YI3 (R-3): theory against experiment

Formation energy: calculated: r2SCAN+D4 -1.642 eV/atom; r2SCAN+D3(BJ) -1.924 eV/atom; PBE+D3(BJ) -1.757 eV/atom; SCAN+rVV10 -1.873 eV/atom; r2SCAN+rVV10 -1.624 eV/atom; LDA -1.806 eV/atom; MACE-MPA-0+D3(BJ) (machine-learned potential) -1.782 eV/atom; HSE06+D3 -1.607 eV/atom; SevenNet-l3i5+D3(BJ) (machine-learned potential) -1.744 eV/atom; rev-vdW-DF2 -1.764 eV/atom | measured: -599.5 kJ/mol, or -1.553 eV/atom (formation enthalpy, BiI3 type); -147.4 kcal/mol, or -1.598 eV/atom (formation enthalpy, 298 K); -143.2 kcal/mol, or -1.552 eV/atom (formation enthalpy, 298 K); -580 kJ/mol, or -1.5 eV/atom (formation enthalpy, 298 K)
Volume: calculated: SCAN+rVV10 42.54 Å³/atom; HSE06+D3 39.68 Å³/atom; MACE-MPA-0+D3(BJ) (machine-learned potential) 41.51 Å³/atom; rev-vdW-DF2 42.13 Å³/atom; r2SCAN+D3(BJ) 42.76 Å³/atom; LDA 38.62 Å³/atom; SevenNet-l3i5+D3(BJ) (machine-learned potential) 40.55 Å³/atom; r2SCAN+D4 43.5 Å³/atom; PBE+D3(BJ) 41.19 Å³/atom; r2SCAN+rVV10 42.17 Å³/atom | measured: 42.23 Å³/atom (293 K, diffraction)
Lattice constant a: calculated: HSE06+D3 7.586 Å; PBE+D3(BJ) 7.433 Å | measured: 7.486 Å (293 K, diffraction); 7.505 Å (BiI3 type); 7.503 Å (trigonal)
Density: calculated: HSE06+D3 4.91 g/cm³; PBE+D3(BJ) 4.733 g/cm³; r2SCAN+rVV10 4.62 g/cm³; r2SCAN+D4 4.48 g/cm³ | measured: 4.62 g/cm³ (trigonal)
Cohesive energy: calculated: diffusion Monte Carlo on cohesion (with LDA's fixed nodes) 3.82 eV/atom; r2SCAN+rVV10 3.8 eV/atom | measured: 3.46 eV per atom (heats of formation)
Lattice constant c: calculated: HSE06+D3 21.56 Å; PBE+D3(BJ) 20.66 Å | measured: 20.81 Å (trigonal); 20.88 Å (BiI3 type)